Relaxed structures from a DFT study of interstitial Ru in SnO2 (P42/mnm)

They can include metastable forms and reference structures, such as a clean host or a free molecule. Learned potentials proposed many of the starting structures, and made any amorphous part.

A periodic cell (O96RuSn48, charge +3, atomic moments summing to 1 μB), relaxed in r2SCAN:
145
Lattice="-9.5187 -9.5187 0 9.5187 -9.5187 0 0 -9.5187 9.6027" pbc="T T T"
O 1.27 -17.349 0.001
O -1.417 -15.772 0
O 3.313 -15.715 0
Sn -0.021 -14.252 0
Sn 4.771 -14.249 0
O -3.343 -12.784 0
O 1.434 -12.811 0
O 6.214 -12.812 0
O 3.316 -10.991 0
O -1.533 -10.925 0
Sn -4.453 -9.616 -0.001
Ru -7.138 -9.519 0
Sn -0.011 -9.503 0
Sn 4.769 -9.533 0
Sn 9.213 -9.422 0
O 6.29 -8.111 0
O -3.314 -8.01 0
O 1.442 -8.046 0
O -1.456 -6.224 0
O 3.325 -6.227 0
Sn -0.012 -4.787 0
Sn 4.781 -4.786 0
O 1.446 -3.322 0
O -1.446 -1.509 0
O -8.408 -10.333 1.422
O -5.87 -8.704 1.423
Sn -2.398 -16.629 1.618
Sn 2.365 -16.489 1.641
O -3.809 -15.188 1.599
O 0.911 -15.123 1.62
O -5.671 -13.432 1.62
O -0.951 -13.368 1.599
O 3.811 -13.373 1.606
Sn -7.125 -12.066 1.64
Sn -2.362 -11.927 1.618
Sn 2.368 -11.895 1.595
Sn 7.129 -11.925 1.614
O 0.912 -10.439 1.59
O 5.712 -10.442 1.599
O -0.954 -8.595 1.599
O 3.846 -8.599 1.59
Sn -2.369 -7.111 1.614
Sn 2.39 -7.142 1.595
O -3.83 -5.667 1.597
O 0.947 -5.664 1.606
O -0.929 -3.851 1.597
O -0.95 -18.113 1.676
O -3.811 -10.443 1.676
O -1.375 -20.506 3.164
Sn 0.035 -19.017 3.233
O -3.328 -17.57 3.204
O 1.471 -17.561 3.17
O -6.19 -15.755 3.204
O 3.356 -15.754 3.227
O -1.452 -15.743 3.214
Sn -4.73 -14.304 3.225
Sn -0.03 -14.253 3.225
Sn 4.775 -14.254 3.202
O -8.116 -12.802 3.226
O -3.307 -12.814 3.214
O 1.43 -12.801 3.204
O 6.217 -12.799 3.214
O -6.231 -10.995 3.169
O -1.433 -10.985 3.203
O 3.312 -10.982 3.191
Sn -4.795 -9.539 3.233
Sn 0.002 -9.514 3.186
Sn 4.757 -9.524 3.186
O 1.446 -8.056 3.192
O -3.385 -8.05 3.164
O -1.458 -6.239 3.214
Sn -0.016 -4.783 3.203
Sn -2.36 -21.393 4.796
Sn 2.386 -21.418 4.821
O -3.822 -19.949 4.792
O 0.961 -19.932 4.799
O -0.938 -18.126 4.81
O 3.798 -18.143 4.799
Sn -2.4 -16.682 4.807
Sn 2.373 -16.657 4.821
O -8.587 -15.195 4.806
O -3.818 -15.2 4.821
O 0.932 -15.195 4.797
O 5.701 -15.2 4.782
O -5.691 -13.361 4.797
O -0.943 -13.356 4.82
O 3.828 -13.361 4.806
O 8.576 -13.356 4.782
Sn -2.36 -11.874 4.807
Sn 2.386 -11.899 4.782
O -3.822 -10.43 4.81
O 0.961 -10.414 4.804
O -0.938 -8.608 4.792
O 3.798 -8.624 4.804
Sn -2.4 -7.163 4.796
Sn 2.373 -7.139 4.782
Sn -0.03 -23.771 6.377
O 1.43 -22.32 6.399
O -1.432 -20.504 6.399
O 3.312 -20.5 6.411
Sn -4.795 -19.057 6.369
Sn 0.001 -19.032 6.416
Sn 4.757 -19.043 6.416
O -3.385 -17.569 6.439
O 1.446 -17.574 6.412
O 6.191 -17.571 6.399
O -6.163 -15.754 6.376
O -1.458 -15.757 6.388
O 3.328 -15.755 6.399
O 8.066 -15.743 6.388
Sn -4.744 -14.254 6.4
Sn -0.016 -14.301 6.4
Sn 4.789 -14.304 6.377
O -3.302 -12.798 6.388
O 1.403 -12.802 6.376
O 6.212 -12.814 6.388
O -1.374 -10.988 6.438
O 3.288 -10.995 6.433
Sn 0.035 -9.499 6.37
O 1.471 -8.043 6.434
O -3.81 -19.962 7.926
O 8.569 -18.113 7.927
O 0.911 -24.643 7.983
O -0.951 -22.887 8.004
O 3.811 -22.891 7.997
Sn -2.362 -21.446 7.985
Sn 2.368 -21.414 8.008
O 0.912 -19.957 8.013
O 5.712 -19.96 8.004
O -0.954 -18.114 8.004
O 3.846 -18.118 8.013
Sn 2.39 -16.661 8.007
Sn -2.37 -16.63 7.989
Sn 7.121 -16.629 7.985
Sn -7.153 -16.489 7.962
O -3.83 -15.186 8.006
O 0.947 -15.183 7.997
O 5.71 -15.189 8.004
O -0.93 -13.37 8.005
O 3.848 -13.433 7.983
Sn 2.394 -12.067 7.962
Sn -2.39 -11.925 7.989
O -5.869 -18.223 8.18
O 1.111 -10.333 8.18
O -6.029 -20.727 9.602

A periodic cell (O48RuSn24, charge +5, net moment 3 μB), relaxed in HSE06 with forces of up to 0.10 eV/Å left:
73
Lattice="9.5187 0 0 0 9.5187 0 0 0 9.6027" pbc="T T T"
Ru 2.366 0.002 0.01
Sn 9.087 0.097 0.01
O 6.305 1.483 0.009
O 1.321 1.572 0.009
O 8.104 3.237 0.009
O 3.318 3.273 0.009
Sn 4.794 4.761 0.01
Sn 9.457 4.761 0.01
O 1.413 6.25 0.009
O 6.147 6.285 0.01
O 3.411 7.951 0.009
O 7.945 8.039 0.01
Sn 5.163 9.425 0.011
O 3.598 0.748 1.343
O 1.136 8.776 1.343
O 0.932 3.944 1.618
O 5.698 3.889 1.61
O 3.8 5.578 1.618
O 8.553 5.633 1.61
O 8.532 0.93 1.687
Sn 7.117 2.467 1.653
Sn 2.384 2.597 1.676
Sn 2.348 6.926 1.676
Sn 7.133 7.056 1.654
O 5.718 8.591 1.686
Sn 0.004 0.064 3.247
O 1.469 1.493 3.151
O 6.078 1.482 3.162
O 3.389 3.256 3.25
O 8.049 3.256 3.248
Sn 9.456 4.741 3.247
Sn 4.795 4.782 3.247
O 1.343 6.266 3.25
O 6.203 6.266 3.248
O 3.264 8.029 3.151
O 8.174 8.04 3.161
Sn 4.728 9.459 3.246
O 3.754 0.829 4.811
O 8.537 0.913 4.812
Sn 7.048 2.333 4.811
Sn 2.369 2.364 4.812
O 0.936 3.837 4.811
O 5.703 3.861 4.811
O 3.797 5.685 4.811
O 8.548 5.662 4.811
Sn 2.363 7.158 4.812
Sn 7.202 7.19 4.81
O 5.715 8.61 4.811
O 0.979 8.693 4.811
Sn 0.005 0.063 6.375
O 3.39 3.256 6.372
O 8.049 3.256 6.374
Sn 9.457 4.74 6.375
Sn 4.795 4.782 6.375
O 1.343 6.266 6.373
O 6.203 6.266 6.373
Sn 4.729 9.459 6.376
O 1.468 1.492 6.471
O 6.078 1.482 6.46
O 3.264 8.03 6.472
O 8.173 8.041 6.46
O 8.533 0.93 7.936
Sn 2.384 2.596 7.945
Sn 2.348 6.926 7.946
O 5.719 8.592 7.936
Sn 7.117 2.466 7.969
O 0.932 3.944 8.004
O 5.698 3.889 8.012
O 3.8 5.578 8.004
O 8.553 5.633 8.011
Sn 7.133 7.056 7.968
O 3.596 0.748 8.279
O 1.134 8.776 8.28

A periodic cell (O48RuSn24, charge +4, net moment 2 μB), relaxed in HSE06:
73
Lattice="9.5187 0 0 0 9.5187 0 0 0 9.6027" pbc="T T T"
Ru 2.366 0.002 0.01
Sn 9.151 0.098 0.01
O 6.277 1.48 0.009
O 1.291 1.614 0.009
O 8.098 3.238 0.009
O 3.322 3.289 0.009
Sn 4.791 4.764 0.01
Sn 9.46 4.759 0.01
O 1.409 6.234 0.009
O 6.153 6.285 0.01
O 3.441 7.909 0.01
O 7.974 8.043 0.01
Sn 5.1 9.425 0.01
O 3.614 0.771 1.376
O 1.118 8.752 1.378
Sn 7.114 2.448 1.646
O 0.929 3.939 1.623
O 5.703 3.887 1.61
O 3.803 5.583 1.623
O 8.547 5.635 1.61
Sn 7.136 7.075 1.646
O 8.521 0.915 1.683
Sn 2.376 2.573 1.659
Sn 2.355 6.951 1.659
O 5.729 8.608 1.682
Sn 0.014 0.049 3.236
O 1.456 1.498 3.161
O 6.082 1.487 3.171
O 3.376 3.259 3.241
O 8.05 3.257 3.241
Sn 9.459 4.748 3.242
Sn 4.792 4.775 3.242
O 1.357 6.263 3.241
O 6.201 6.266 3.242
O 3.277 8.024 3.162
O 8.169 8.034 3.171
Sn 4.719 9.473 3.236
O 3.754 0.841 4.811
O 8.544 0.902 4.811
Sn 7.064 2.332 4.811
Sn 2.364 2.372 4.811
O 0.932 3.846 4.811
O 5.706 3.858 4.811
O 3.801 5.676 4.811
O 8.546 5.664 4.811
Sn 2.368 7.15 4.811
Sn 7.187 7.19 4.811
O 5.707 8.62 4.811
O 0.98 8.681 4.811
Sn 0.014 0.049 6.386
O 3.376 3.259 6.381
O 8.051 3.257 6.381
Sn 9.46 4.747 6.38
Sn 4.792 4.775 6.38
O 1.357 6.263 6.381
O 6.201 6.265 6.38
Sn 4.719 9.474 6.387
O 1.455 1.498 6.46
O 6.082 1.488 6.451
O 3.277 8.025 6.461
O 8.169 8.035 6.451
O 8.522 0.915 7.94
O 5.73 8.608 7.94
Sn 7.114 2.447 7.976
Sn 2.376 2.571 7.962
O 0.929 3.94 8
O 5.703 3.887 8.013
O 3.804 5.583 7.999
O 8.548 5.635 8.012
Sn 2.356 6.95 7.963
Sn 7.136 7.074 7.976
O 3.614 0.771 8.245
O 1.118 8.753 8.246

A periodic cell (O48RuSn24, charge +3, net moment 1 μB), relaxed in HSE06 with forces of up to 0.10 eV/Å left:
73
Lattice="9.5187 0 0 0 9.5187 0 0 0 9.6027" pbc="T T T"
Ru 2.393 0.002 0
O 6.292 1.472 0
O 1.305 1.681 0
O 8.118 3.246 0
O 3.351 3.304 0
Sn 4.809 4.765 0
Sn 9.493 4.759 0
O 1.432 6.221 0
O 6.184 6.278 0
O 3.48 7.842 0
O 8.01 8.053 0
Sn 5.075 9.429 0.002
O 3.668 0.798 1.411
O 1.118 8.728 1.409
Sn 7.143 2.438 1.632
Sn 2.389 2.547 1.634
O 0.952 3.943 1.621
O 5.733 3.881 1.599
O 3.831 5.581 1.621
O 8.569 5.643 1.599
Sn 2.396 6.978 1.633
Sn 7.159 7.087 1.631
O 8.552 0.912 1.664
O 5.751 8.612 1.666
Sn 0.05 0.031 3.215
O 1.471 1.499 3.163
O 6.123 1.488 3.168
O 3.386 3.261 3.224
O 8.08 3.263 3.228
Sn 4.814 4.764 3.228
Sn 9.488 4.761 3.228
O 1.397 6.265 3.224
O 6.223 6.261 3.228
O 3.312 8.025 3.163
O 8.18 8.036 3.167
Sn 4.732 9.495 3.214
O 3.781 0.86 4.801
O 8.582 0.893 4.802
Sn 7.109 2.331 4.801
Sn 2.383 2.381 4.801
O 0.953 3.859 4.802
O 5.732 3.85 4.801
O 3.83 5.666 4.801
O 8.57 5.675 4.801
Sn 2.401 7.145 4.801
Sn 7.193 7.194 4.801
O 5.72 8.632 4.801
O 1.002 8.665 4.801
Sn 0.051 0.03 6.389
O 1.47 1.5 6.439
O 6.122 1.488 6.436
O 3.387 3.26 6.379
O 8.079 3.263 6.374
Sn 4.813 4.764 6.375
Sn 9.488 4.761 6.375
O 1.397 6.265 6.379
O 6.222 6.262 6.375
O 3.312 8.025 6.44
O 8.179 8.037 6.435
Sn 4.732 9.494 6.388
O 8.551 0.913 7.937
O 5.75 8.613 7.938
Sn 7.144 2.438 7.971
Sn 2.388 2.547 7.969
O 0.952 3.943 7.982
O 5.733 3.882 8.004
O 3.831 5.581 7.981
O 8.569 5.643 8.003
Sn 2.395 6.977 7.969
Sn 7.159 7.087 7.972
O 3.666 0.797 8.193
O 1.116 8.727 8.193
Sn 9.228 0.095 9.601

A periodic cell (O48RuSn24, charge +2), relaxed in HSE06 with forces of up to 0.17 eV/Å left:
73
Lattice="9.5187 0 0 0 9.5187 0 0 0 9.6027" pbc="T T T"
Ru 2.411 0.003 0.001
Sn 9.288 0.061 0
O 6.283 1.476 0
O 3.362 3.305 0.001
O 8.115 3.252 0
Sn 4.803 4.767 0.001
Sn 9.496 4.756 0
O 1.411 6.221 -0.001
O 6.186 6.271 0
O 3.48 7.785 0.005
O 8.023 8.045 0
Sn 5.019 9.464 0.002
O 3.715 0.85 1.489
O 1.083 8.687 1.472
O 8.563 0.903 1.646
Sn 7.15 2.421 1.628
Sn 2.393 2.529 1.628
O 0.956 3.941 1.623
O 5.741 3.878 1.6
O 3.825 5.576 1.627
O 8.558 5.645 1.6
Sn 2.389 6.992 1.627
Sn 7.15 7.104 1.627
O 5.74 8.623 1.649
Sn 0.062 0.014 3.201
O 1.46 1.508 3.171
O 6.145 1.485 3.177
O 3.377 3.269 3.227
O 8.09 3.261 3.223
Sn 4.812 4.756 3.226
Sn 9.491 4.767 3.223
O 1.401 6.261 3.225
O 6.211 6.265 3.222
O 3.321 8.017 3.171
O 8.161 8.038 3.175
Sn 4.721 9.512 3.207
O 3.778 0.872 4.802
O 8.593 0.88 4.799
Sn 7.128 2.328 4.801
Sn 2.376 2.389 4.801
O 5.743 3.85 4.801
O 0.948 3.867 4.801
O 3.834 5.662 4.801
O 8.559 5.674 4.801
Sn 2.406 7.138 4.802
Sn 7.173 7.196 4.801
O 5.708 8.643 4.803
O 1.003 8.655 4.801
Sn 0.061 0.016 6.397
O 1.458 1.51 6.429
O 6.144 1.485 6.426
O 3.378 3.269 6.375
O 8.091 3.26 6.38
Sn 4.812 4.758 6.377
Sn 9.491 4.768 6.379
O 1.402 6.262 6.379
O 6.211 6.265 6.381
O 3.32 8.017 6.435
O 8.16 8.038 6.427
Sn 4.719 9.515 6.398
O 8.561 0.901 7.955
Sn 7.15 2.421 7.975
Sn 2.394 2.531 7.973
O 0.956 3.942 7.978
O 5.739 3.878 8.003
O 3.825 5.577 7.977
O 8.556 5.644 8.002
Sn 2.39 6.994 7.979
Sn 7.149 7.105 7.976
O 5.736 8.622 7.956
O 3.711 0.852 8.113
O 1.079 8.69 8.131
O 1.312 1.711 9.598

A periodic cell (O48RuSn24, charge +1, net moment 1 μB), relaxed in HSE06:
73
Lattice="9.5187 0 0 0 9.5187 0 0 0 9.6027" pbc="T T T"
Ru 2.403 0.002 0
Sn 9.28 0.067 0
O 6.283 1.481 0
O 1.294 1.712 0.002
O 3.355 3.307 0.001
O 8.112 3.264 0
Sn 4.798 4.766 0
Sn 9.502 4.758 0
O 1.423 6.218 -0.001
O 6.189 6.259 0
O 8.02 8.044 0
Sn 5.026 9.458 0
O 3.72 0.85 1.491
O 1.069 8.686 1.475
Sn 7.151 2.427 1.628
Sn 2.391 2.519 1.63
O 0.957 3.936 1.623
O 5.735 3.876 1.599
O 3.824 5.585 1.626
O 8.565 5.648 1.601
Sn 2.393 7.006 1.625
Sn 7.152 7.098 1.627
O 8.552 0.908 1.655
O 5.748 8.615 1.653
Sn 0.055 0.013 3.208
O 1.456 1.506 3.176
O 6.146 1.49 3.178
O 3.374 3.274 3.227
O 8.089 3.272 3.224
Sn 4.806 4.757 3.223
Sn 9.496 4.769 3.222
O 1.407 6.255 3.222
O 6.213 6.253 3.223
O 3.325 8.021 3.173
O 8.158 8.035 3.177
Sn 4.726 9.515 3.209
O 3.779 0.879 4.803
O 8.587 0.886 4.803
Sn 7.129 2.334 4.802
Sn 2.376 2.389 4.803
O 5.736 3.849 4.8
O 0.949 3.866 4.8
O 3.834 5.662 4.803
O 8.566 5.676 4.803
Sn 2.407 7.137 4.8
Sn 7.173 7.191 4.801
O 1.003 8.647 4.8
O 5.714 8.638 4.8
Sn 0.056 0.012 6.395
O 1.456 1.505 6.428
O 6.146 1.489 6.425
O 3.374 3.272 6.378
O 8.089 3.272 6.379
Sn 4.806 4.756 6.38
Sn 9.496 4.768 6.38
O 1.407 6.254 6.378
O 6.213 6.253 6.38
O 3.325 8.02 6.428
O 8.158 8.035 6.426
Sn 4.727 9.513 6.394
O 5.748 8.616 7.947
O 8.553 0.908 7.95
Sn 7.151 2.427 7.975
Sn 2.391 2.517 7.975
O 0.957 3.935 7.978
O 5.736 3.875 8.002
O 3.824 5.584 7.979
O 8.565 5.647 8.004
Sn 2.392 7.004 7.975
Sn 7.152 7.098 7.976
O 3.721 0.849 8.116
O 1.07 8.685 8.124
O 3.493 7.794 9.601

A periodic cell (O48RuSn24), relaxed in HSE06:
73
Lattice="9.5187 0 0 0 9.5187 0 0 0 9.6027" pbc="T T T"
Sn 9.458 0.041 0
O 8.123 3.419 0
Sn 4.74 4.733 0
Sn 0.05 4.795 0.001
O 1.456 6.214 0.002
O 6.21 6.228 0
O 3.171 8.1 0.007
O 7.767 8.25 0
Sn 5.694 9.291 0.001
O 8.573 0.95 1.624
Sn 7.221 2.501 1.637
O 0.926 3.898 1.613
O 5.69 3.867 1.605
O 3.813 5.663 1.579
O 8.642 5.699 1.597
Sn 2.363 7.164 1.608
O 0.839 8.591 1.581
Sn 2.288 2.433 1.685
Sn 7.165 7.02 1.672
O 5.808 8.484 1.841
O 3.536 0.906 1.998
Sn 4.75 0.007 3.234
Sn 9.486 0.004 3.213
O 6.214 1.5 3.161
O 3.233 3.378 3.23
O 8.079 3.357 3.249
Sn 0.025 4.795 3.234
Sn 4.726 4.76 3.211
O 6.246 6.131 3.249
O 1.447 6.252 3.203
O 3.326 8.011 3.209
O 8.121 7.992 3.219
O 1.272 1.577 3.257
O 3.823 0.942 4.802
O 8.495 0.868 4.801
Sn 2.357 2.373 4.8
Sn 7.096 2.37 4.8
O 5.63 3.802 4.801
O 0.954 3.899 4.802
O 3.843 5.708 4.803
O 8.608 5.71 4.8
Sn 7.138 7.148 4.801
Sn 2.384 7.158 4.805
O 0.951 8.647 4.801
O 5.697 8.611 4.802
O 1.277 1.572 6.347
Sn 4.754 0.011 6.37
Sn 9.486 0.003 6.39
O 6.219 1.499 6.44
O 3.228 3.386 6.366
O 8.08 3.358 6.352
Sn 0.023 4.8 6.368
Sn 4.727 4.76 6.392
O 6.248 6.129 6.354
O 1.448 6.254 6.405
O 3.321 8.023 6.403
O 8.123 7.99 6.383
O 3.56 0.939 7.606
O 5.809 8.484 7.76
Sn 2.284 2.443 7.912
Sn 7.164 7.02 7.931
O 8.576 0.95 7.978
Sn 7.223 2.503 7.964
O 0.922 3.9 7.988
O 5.69 3.867 7.997
O 3.815 5.668 8.025
O 8.641 5.699 8.008
Sn 2.364 7.168 8.004
O 0.838 8.59 8.023
Ru 3.46 0.602 9.597
O 1.344 1.531 9.599
O 6.489 1.597 9.602
O 3.372 3.116 9.6

A periodic cell (O48RuSn24, net moment 2 μB), relaxed in HSE06:
73
Lattice="9.5187 0 0 0 9.5187 0 0 0 9.6027" pbc="T T T"
Sn 9.457 0.043 0
Ru 3.466 0.558 0.001
O 1.349 1.542 -0.001
O 6.455 1.587 0
O 3.383 3.072 0
O 8.113 3.412 0
Sn 4.742 4.727 0
Sn 0.033 4.807 0
O 1.457 6.228 0.001
O 6.199 6.234 0
O 3.229 8.08 0
O 7.765 8.252 0
Sn 5.732 9.268 0
O 8.574 0.951 1.624
Sn 7.219 2.501 1.639
O 0.916 3.916 1.61
O 5.691 3.865 1.605
O 3.802 5.652 1.582
O 8.637 5.707 1.597
Sn 2.362 7.149 1.612
O 0.869 8.606 1.573
Sn 2.267 2.465 1.688
Sn 7.156 7.015 1.674
O 5.787 8.486 1.828
O 3.585 0.927 1.909
Sn 4.752 0.014 3.241
O 6.204 1.495 3.16
O 1.303 1.553 3.246
O 3.246 3.359 3.228
O 8.08 3.355 3.25
Sn 0.015 4.805 3.237
Sn 4.728 4.759 3.214
O 6.236 6.14 3.25
O 1.444 6.256 3.207
O 3.321 8.038 3.2
O 8.112 8 3.211
Sn 9.486 9.518 3.212
O 3.808 0.943 4.803
O 8.501 0.873 4.803
Sn 2.349 2.382 4.801
Sn 7.098 2.37 4.801
O 5.629 3.798 4.8
O 0.949 3.897 4.801
O 3.833 5.706 4.803
O 8.602 5.717 4.802
Sn 2.386 7.165 4.802
Sn 7.138 7.154 4.802
O 0.951 8.647 4.8
O 5.698 8.614 4.8
Sn 4.752 0.014 6.362
O 6.205 1.495 6.442
O 1.306 1.551 6.358
O 3.245 3.361 6.374
O 8.081 3.354 6.353
Sn 0.015 4.805 6.366
Sn 4.729 4.758 6.389
O 6.237 6.139 6.353
O 1.444 6.256 6.396
O 3.32 8.04 6.404
O 8.112 8 6.393
Sn 9.486 9.517 6.391
O 3.591 0.932 7.697
O 5.785 8.486 7.774
Sn 2.268 2.465 7.914
Sn 7.155 7.015 7.93
O 8.574 0.951 7.981
Sn 7.219 2.501 7.964
O 0.917 3.916 7.991
O 5.691 3.865 7.995
O 3.801 5.652 8.024
O 8.638 5.707 8.009
Sn 2.362 7.149 7.992
O 0.869 8.605 8.027

A periodic cell (O48RuSn24, charge +1, net moment 1 μB), relaxed in HSE06 with forces of up to 0.15 eV/Å left:
73
Lattice="9.5187 0 0 0 9.5187 0 0 0 9.6027" pbc="T T T"
Sn 9.46 0.044 0
Ru 3.479 0.561 0
O 6.438 1.602 0
O 3.398 3.045 0.001
O 8.124 3.405 0
Sn 4.743 4.723 0
Sn 0.036 4.81 0
O 1.452 6.241 0
O 6.202 6.235 0
O 3.244 8.088 0.001
O 7.754 8.255 0
Sn 5.744 9.271 0
O 8.565 0.939 1.617
Sn 7.222 2.503 1.636
O 0.927 3.926 1.61
O 5.695 3.873 1.605
O 3.799 5.644 1.574
O 8.637 5.707 1.595
Sn 2.365 7.153 1.609
O 0.87 8.613 1.571
Sn 2.264 2.461 1.687
Sn 7.151 7.009 1.676
O 5.777 8.479 1.821
O 3.589 0.928 1.902
Sn 4.753 0.016 3.238
O 6.208 1.499 3.158
O 1.299 1.557 3.243
O 3.244 3.355 3.225
O 8.085 3.353 3.245
Sn 0.019 4.808 3.237
Sn 4.724 4.757 3.213
O 1.445 6.263 3.204
O 3.32 8.036 3.197
O 8.106 7.998 3.209
Sn 9.482 9.518 3.211
O 6.235 6.137 3.251
O 3.81 0.937 4.801
O 8.498 0.868 4.802
Sn 2.351 2.38 4.801
Sn 7.102 2.374 4.801
O 5.626 3.796 4.801
O 0.952 3.9 4.802
O 3.833 5.702 4.802
O 8.605 5.718 4.801
Sn 2.384 7.166 4.802
Sn 7.135 7.15 4.802
O 5.699 8.619 4.802
O 0.946 8.65 4.801
Sn 4.752 0.017 6.366
O 6.208 1.499 6.445
O 1.3 1.555 6.359
O 3.245 3.353 6.377
O 8.084 3.353 6.357
Sn 0.017 4.809 6.366
Sn 4.724 4.756 6.39
O 6.237 6.135 6.352
O 1.444 6.263 6.4
O 3.319 8.037 6.406
O 8.108 7.997 6.395
Sn 9.482 9.517 6.392
O 3.589 0.928 7.704
O 5.776 8.48 7.782
Sn 2.264 2.461 7.916
Sn 7.15 7.01 7.927
O 8.566 0.94 7.985
Sn 7.222 2.503 7.967
O 0.927 3.926 7.992
O 5.695 3.873 7.998
O 3.799 5.644 8.028
O 8.636 5.707 8.008
Sn 2.365 7.153 7.995
O 0.869 8.612 8.032
O 1.346 1.546 9.602

A periodic cell (O48RuSn24, charge +6), relaxed in HSE06 with forces of up to 0.17 eV/Å left:
73
Lattice="9.5187 0 0 0 9.5187 0 0 0 9.6027" pbc="T T T"
Ru 2.364 0.003 0.009
Sn 9.084 0.153 0.009
O 6.266 1.471 0.01
O 1.295 1.565 0.013
O 3.334 3.238 0.009
O 8.095 3.215 0.011
Sn 4.816 4.76 0.01
Sn 9.436 4.762 0.01
O 1.4 6.284 0.009
O 6.156 6.308 0.01
O 3.437 7.96 0.009
O 7.986 8.052 0.01
Sn 5.166 9.372 0.009
O 3.535 0.73 1.325
O 1.204 8.79 1.325
O 5.694 3.892 1.613
O 0.93 3.958 1.609
O 3.805 5.566 1.608
O 8.555 5.63 1.613
O 8.524 0.931 1.701
Sn 7.101 2.467 1.656
Sn 2.374 2.616 1.683
Sn 2.358 6.904 1.685
Sn 7.15 7.057 1.656
O 5.726 8.591 1.7
O 1.466 1.481 3.14
O 3.265 8.04 3.142
O 6.07 1.484 3.164
O 8.044 3.255 3.245
O 6.208 6.266 3.244
O 8.182 8.038 3.164
Sn 9.496 0.076 3.268
O 3.389 3.257 3.252
Sn 9.455 4.734 3.25
Sn 4.796 4.788 3.25
O 1.342 6.265 3.253
Sn 4.751 9.449 3.265
O 3.753 0.817 4.811
O 8.517 0.927 4.812
Sn 2.377 2.361 4.81
Sn 7.04 2.352 4.811
O 0.933 3.821 4.812
O 5.697 3.866 4.811
O 3.799 5.701 4.811
O 8.555 5.656 4.812
Sn 2.354 7.161 4.811
Sn 7.211 7.17 4.811
O 5.734 8.596 4.808
O 0.979 8.705 4.811
Sn 9.499 0.075 6.356
O 3.389 3.257 6.371
O 8.043 3.256 6.378
Sn 9.454 4.733 6.373
Sn 4.797 4.788 6.372
O 1.344 6.263 6.371
O 6.207 6.267 6.378
Sn 4.755 9.445 6.353
O 1.465 1.484 6.48
O 6.068 1.485 6.458
O 3.264 8.041 6.481
O 8.182 8.039 6.458
O 8.524 0.933 7.92
Sn 2.374 2.616 7.939
Sn 2.359 6.905 7.939
O 5.727 8.591 7.92
Sn 7.101 2.466 7.967
O 5.696 3.893 8.009
O 0.927 3.954 8.015
O 3.805 5.567 8.014
O 8.557 5.63 8.01
Sn 7.151 7.056 7.966
O 3.532 0.728 8.296
O 1.197 8.795 8.294

A periodic cell (O48RuSn24, charge +6, net moment 2 μB), relaxed in HSE06 with forces of up to 0.14 eV/Å left:
73
Lattice="9.5187 0 0 0 9.5187 0 0 0 9.6027" pbc="T T T"
Ru 2.351 0.003 0.009
Sn 9.064 0.117 0.009
O 6.312 1.463 0.01
O 1.315 1.575 0.01
O 3.305 3.287 0.01
O 8.07 3.255 0.009
Sn 4.785 4.765 0.01
Sn 9.438 4.764 0.01
O 1.399 6.241 0.009
O 6.152 6.274 0.01
O 3.391 7.953 0.01
O 7.921 8.057 0.009
Sn 5.151 9.413 0.011
O 3.591 0.75 1.342
O 1.115 8.78 1.342
O 0.908 3.927 1.615
O 5.671 3.884 1.619
O 3.797 5.602 1.614
O 8.55 5.642 1.619
O 8.525 0.953 1.694
Sn 7.099 2.473 1.651
Sn 2.378 2.596 1.673
Sn 2.327 6.933 1.671
Sn 7.126 7.056 1.651
O 5.699 8.575 1.694
Sn 0.007 0.065 3.237
O 1.469 1.492 3.153
O 6.065 1.479 3.163
Sn 9.458 4.737 3.235
Sn 4.763 4.791 3.234
O 3.238 8.035 3.153
O 8.16 8.046 3.164
Sn 4.697 9.463 3.237
O 3.366 3.277 3.257
O 8.014 3.28 3.267
O 1.341 6.25 3.255
O 6.212 6.244 3.268
O 3.75 0.841 4.812
O 8.54 0.913 4.812
Sn 7.04 2.291 4.809
Sn 2.356 2.364 4.811
O 0.9 3.827 4.811
O 5.683 3.841 4.811
O 3.805 5.7 4.811
O 8.542 5.687 4.811
Sn 2.35 7.163 4.811
Sn 7.186 7.235 4.813
O 5.684 8.614 4.81
O 0.956 8.687 4.811
Sn 0.008 0.064 6.385
O 3.364 3.279 6.366
O 8.011 3.284 6.354
Sn 9.46 4.739 6.387
Sn 4.765 4.792 6.388
O 6.209 6.248 6.356
O 1.341 6.252 6.367
Sn 4.699 9.462 6.385
O 1.468 1.492 6.469
O 6.063 1.482 6.457
O 3.237 8.035 6.469
O 8.158 8.049 6.459
O 8.527 0.956 7.927
Sn 2.379 2.596 7.949
O 5.7 8.578 7.929
Sn 7.097 2.472 7.971
O 0.907 3.926 8.008
O 5.672 3.884 8.004
O 3.797 5.601 8.008
O 8.55 5.642 8.002
Sn 2.328 6.933 7.951
Sn 7.125 7.056 7.971
O 3.589 0.75 8.28
O 1.114 8.78 8.28
